{"formula": "Mg₃Zn₃SSe₅", "sg": "P3m1", "xc": "LAK", "computed minimum direct band gap [eV]": 2.767}
{"formula": "HfSSe", "sg": "P3m1", "xc": "HSE06", "computed minimum direct band gap [eV]": 1.804}
{"formula": "ordered In₀.₇₅Ga₀.₂₅N", "sg": "P3m1", "xc": "HSE06", "computed minimum direct band gap [eV]": 0.874}
{"formula": "In₂Ga₆Se₅S₃", "sg": "P3m1", "case": "(0001)-plane biaxial strain: -2.25%, cell clamped out of plane", "xc": "HSE06@PBE", "computed minimum direct band gap [eV]": 1.871}
{"formula": "ZrTiO4", "sg": "P-4m2", "case": "at 4 GPa", "xc": "PBEsol", "computed minimum direct band gap [eV]": 2.473, "measured": "ZrTiO4 (alloy, Pbcn) at ambient pressure: band gap = 3.65 eV (diffuse reflectance at room temperature)"}
{"formula": "ordered Mg₀.₆Zn₀.₄S", "sg": "Immm", "case": "under uniaxial strain of -1% in the [010] direction", "xc": "HSE06@PBE", "computed minimum direct band gap [eV]": 2.297}
{"formula": "Al4TeSe2S", "sg": "P3m1", "case": "+1.5% shear strain between [1-100] and [11-20]", "xc": "HSE06", "computed minimum direct band gap [eV]": 2.064}
{"formula": "Hf₂SnSiO₈", "sg": "I4̄m2", "case": "(001) biaxial strain, ε = +3%", "xc": "PBE0", "computed minimum direct band gap [eV]": 6.085}
{"formula": "CsCu2Br3", "sg": "Cmcm", "xc": "PBEsol", "computed minimum direct band gap [eV]": 1.442, "measured": "optical gap = 3.89 eV (powder, photoluminescence excitation peak at room temperature)"}
{"formula": "CdMg4O5", "sg": "I-4m2", "case": "-2.4% biaxial strain in the (001) plane", "xc": "B3LYP", "computed minimum direct band gap [eV]": 3.736}
{"formula": "tetragonal BaTiO₃", "sg": "P4mm", "xc": "HSE06", "computed minimum direct band gap [eV]": 3.689, "measured": "smallest direct gap = 3.05 eV (tetragonal, single crystal, 298 K, from k^2 extrapolation, optical absorption edge)"}
{"formula": "La₃ReO₈", "sg": "Cmcm", "case": "under uniaxial strain of +1% in the [100] direction", "xc": "PBEsol", "computed minimum direct band gap [eV]": 1.826}